When La$_{7}$Pd$_{3}$ in P6$_{3}$mc is calculated with r²SCAN, the volume is 30.8 Å³/atom.

We ran r²SCAN on CaSiP2 in I-42d and found that its volume is 21.6 Å³/atom.

We ran r²SCAN on GaRhCl6 in Pnn2 (no spin) and found that its volume is 21.8 Å³/atom.

When NbRuP in Pnma is calculated with r²SCAN, the volume is 14.1 Å³/atom.

When ScFeP in Pnma is calculated with r²SCAN, the volume is 14.4 Å³/atom.

We ran r²SCAN+rVV10 on PdH in Fm-3m and found that its volume is 8.5 Å³/atom. Experiment gives it a volume of 8.12 Å³/atom (diffraction).

We ran r²SCAN+rVV10 on TaAs in I41md and found that its volume is 17.2 Å³/atom.

When HgAl2Te4 in I-4 is calculated with HSE06+D3, the volume is 30.5 Å³/atom.

When NaAlGe$_{2}$O$_{6}$ clinopyroxene is calculated with r²SCAN, the volume is 11.1 Å³/atom.

When TbZrP$_{2}$ in R$\bar{3}$m is calculated with r²SCAN, the volume is 20.5 Å³/atom.

We ran PBE on BaAgP in P6$_{3}$/mmc and found that its volume is 26.5 Å³/atom. In experiments on BaAgP (P63/mmc), the volume is 25.76 Å³/atom (diffraction).

When MgPtGe in Pnma is calculated with r²SCAN, the volume is 17.2 Å³/atom.

When RhCu$_{2}$Be$_{2}$ in P2/m is calculated with r²SCAN, the volume is 10.4 Å³/atom.

When Y$_{2}$H$_{3}$Se in P4/nmm is calculated with r²SCAN+rVV10, the volume is 14.2 Å³/atom.

We ran r²SCAN+D4 on Al2TeSe in P21/m and found that its volume is 28.6 Å³/atom.

When CaAcI5 in P2/m is calculated with r²SCAN+rVV10, the volume is 44.2 Å³/atom.